Computed values

* CdHgZnSe3 [P3m1]: HSE06 theoretical maximum bandgap in the neighbourhood of the Fermi energy 0.824 eV, theoretical highest occupied to lowest unoccupied eigenvalue gap 0.824 eV
* Na2CdSiSe4 [I-42m], neutral Se interstitial, 32-atom cell: HSE06 theoretical maximum bandgap in the neighbourhood of the Fermi energy 2.519 eV, theoretical highest occupied to lowest unoccupied eigenvalue gap 2.519 eV
* CaV2O5 [P2_1/m], P_O (next to 3 V), 1 in 20: HSE06 theoretical maximum bandgap in the neighbourhood of the Fermi energy 1.994 eV, theoretical highest occupied to lowest unoccupied eigenvalue gap 1.994 eV, total magnetic moment per cell 1 μB, maximum local spin moment 0.777 μB
* Ta2O5 [Cmmm]: mBEEF theoretical maximum bandgap in the neighbourhood of the Fermi energy 2.544 eV, theoretical highest occupied to lowest unoccupied eigenvalue gap 2.544 eV; vs measured: Ta2O5 (Amm2): band gap = 4.0 eV (powder, diffuse reflectance)
* Ca3Al2P4 [C2/c]: MS0 theoretical maximum bandgap in the neighbourhood of the Fermi energy 1.779 eV, theoretical highest occupied to lowest unoccupied eigenvalue gap 1.779 eV
* CsNa2Bi [R-3m]: r²SCAN theoretical maximum bandgap in the neighbourhood of the Fermi energy 0.351 eV, theoretical highest occupied to lowest unoccupied eigenvalue gap 0.351 eV
* MgB2S4 [I4/m]: Hartree-Fock theoretical maximum bandgap in the neighbourhood of the Fermi energy 9.482 eV, theoretical highest occupied to lowest unoccupied eigenvalue gap 9.482 eV
* AuCoS2 [P2/c], neutral S_Au, 32-atom cell: r2SCAN+rVV10+SOC theoretical maximum bandgap in the neighbourhood of the Fermi energy 0.364 eV, theoretical highest occupied to lowest unoccupied eigenvalue gap 0.000 eV
* InGa2Al5As8 [Cm], neutral In_Ga (site 2 of 2), 32-atom cell: HSE06 theoretical maximum bandgap in the neighbourhood of the Fermi energy 1.774 eV, theoretical highest occupied to lowest unoccupied eigenvalue gap 1.774 eV
* AgHg2InS4 [I-42m]: HISS+SOC theoretical maximum bandgap in the neighbourhood of the Fermi energy 1.292 eV, theoretical highest occupied to lowest unoccupied eigenvalue gap 1.292 eV
* Na2SiTeO6 [R3]: PBEsol+D3(BJ) theoretical maximum bandgap in the neighbourhood of the Fermi energy 3.533 eV, theoretical highest occupied to lowest unoccupied eigenvalue gap 3.533 eV
* Ruddlesden–Popper Sr3Ti2O7, Zr_Ti, 1 in 8: ωB97X theoretical maximum bandgap in the neighbourhood of the Fermi energy 8.612 eV, theoretical highest occupied to lowest unoccupied eigenvalue gap 8.612 eV; vs measured: undoped Sr3Ti2O7 (layered perovskite, I4/mmm): band gap = 3.2 eV
* PtS [P4_2/m], Si_S, 12.5% Si: DD-r2SCANH theoretical maximum bandgap in the neighbourhood of the Fermi energy 0.583 eV, theoretical highest occupied to lowest unoccupied eigenvalue gap 0.583 eV; vs measured: undoped PtS (P42/mmc): band gap = 0.64 eV (thermal gap)
* AlB2N3 [P63mc], Si substituting for Al, 25% Si: WC theoretical maximum bandgap in the neighbourhood of the Fermi energy 1.851 eV, theoretical highest occupied to lowest unoccupied eigenvalue gap 0.000 eV
* Mg3BN3 [P6_3/mmc], Te_B, 1 in 6: B3PW91 theoretical maximum bandgap in the neighbourhood of the Fermi energy 1.589 eV, theoretical highest occupied to lowest unoccupied eigenvalue gap 1.589 eV, total magnetic moment per cell 1 μB, maximum local spin moment 0.326 μB
* Ba2LaTaO6 [R-3]: evGW0@r2SCAN theoretical maximum bandgap in the neighbourhood of the Fermi energy 5.477 eV, theoretical highest occupied to lowest unoccupied eigenvalue gap 5.477 eV
* InGa2As3 [P-4m2]: DD-r2SCANH theoretical maximum bandgap in the neighbourhood of the Fermi energy 0.805 eV, theoretical highest occupied to lowest unoccupied eigenvalue gap 0.805 eV
* SrAsH [P2_1/m], neutral V_As, 48-atom cell: HSE06 theoretical maximum bandgap in the neighbourhood of the Fermi energy 1.394 eV, theoretical highest occupied to lowest unoccupied eigenvalue gap 0.000 eV
* pyrochlore Ca2Nb2O7, K_Nb, 1 in 8: r2SCAN+D3(BJ) theoretical maximum bandgap in the neighbourhood of the Fermi energy 2.512 eV, theoretical highest occupied to lowest unoccupied eigenvalue gap 0.000 eV; vs measured: undoped Ca2Nb2O7 (phase not stated): band gap = 4.3 eV (powder)
* LiLuSTe [P3m1]: SCAN+rVV10 theoretical maximum bandgap in the neighbourhood of the Fermi energy 1.964 eV, theoretical highest occupied to lowest unoccupied eigenvalue gap 1.964 eV
* ZnGeO3 [Pnma], Mg_Ge, 1 in 8: PBEsol theoretical maximum bandgap in the neighbourhood of the Fermi energy 2.152 eV, theoretical highest occupied to lowest unoccupied eigenvalue gap 0.000 eV
* InGaAl2P4 [I-42m], neutral Ga_Al, 40-atom cell: HSE06 theoretical maximum bandgap in the neighbourhood of the Fermi energy 2.333 eV, theoretical highest occupied to lowest unoccupied eigenvalue gap 2.333 eV
* Sr2Bi2O5 [P2_1/c], Sb_Bi, 1 in 8: CAM-B3LYP theoretical maximum bandgap in the neighbourhood of the Fermi energy 6.035 eV, theoretical highest occupied to lowest unoccupied eigenvalue gap 6.035 eV
* ordered Cd0.125Zn0.875O [P3m1]: DSH theoretical maximum bandgap in the neighbourhood of the Fermi energy 2.565 eV, theoretical highest occupied to lowest unoccupied eigenvalue gap 2.565 eV
* Mn2Cl2BrI [Cm]: DD-RSH-CAM theoretical maximum bandgap in the neighbourhood of the Fermi energy 4.410 eV, theoretical highest occupied to lowest unoccupied eigenvalue gap 4.410 eV, maximum local spin moment 4.716 μB
* Cu3TaS3Te [R3m], neutral V_S, 32-atom cell: r²SCAN theoretical maximum bandgap in the neighbourhood of the Fermi energy 1.293 eV, theoretical highest occupied to lowest unoccupied eigenvalue gap 1.293 eV
* CuBS2 [I-42d], Ga_B, 1 in 10: HSE06 theoretical maximum bandgap in the neighbourhood of the Fermi energy 2.847 eV, theoretical highest occupied to lowest unoccupied eigenvalue gap 2.847 eV; vs measured: undoped CuBS2 (I-42d): band gap = 3.61 eV (powder, UV-Vis diffuse reflectance)
* InGa2AlAs4 [Amm2], neutral Ga_As (next to 2 Ga and 2 In), 64-atom cell: HISS theoretical maximum bandgap in the neighbourhood of the Fermi energy 0.711 eV, theoretical highest occupied to lowest unoccupied eigenvalue gap 0.711 eV
* AgNCO [Cmcm], Fe_Ag, 1 in 8: DD-RSH-CAM (remark: doubtful) theoretical maximum bandgap in the neighbourhood of the Fermi energy 1.544 eV; vs measured: undoped AgNCO (Cmcm): optical gap = 4.0 eV (optical)
* Mo2VSe5Te, W_Mo (next to 4 Se and 2 Te) in a sheet, 1 in 6: HSEsol theoretical maximum bandgap in the neighbourhood of the Fermi energy 0.680 eV, theoretical highest occupied to lowest unoccupied eigenvalue gap 0.680 eV, total magnetic moment per cell 3 μB, maximum local spin moment 1.254 μB
* NaLi2LaBi2 [C2/m]: r²SCAN theoretical maximum bandgap in the neighbourhood of the Fermi energy 0.525 eV, theoretical highest occupied to lowest unoccupied eigenvalue gap 0.525 eV
* K2Pd3Se4 [Fddd]: DD-RSH-CAM theoretical maximum bandgap in the neighbourhood of the Fermi energy 2.090 eV, theoretical highest occupied to lowest unoccupied eigenvalue gap 2.090 eV